DFT results

| crystal | space group | system | method | theoretical band-gap energy [eV] | lab value |
|---|---|---|---|---|---|
| Al2GaN3 | #156 | biaxially strained by +1% in the (0001) plane, cell otherwise fixed | PBE0@PBE | 4.85 | Al2GaN3 (alloy, P63mc): band gap = 4.87 eV (film, optical transmittance and reflectance) |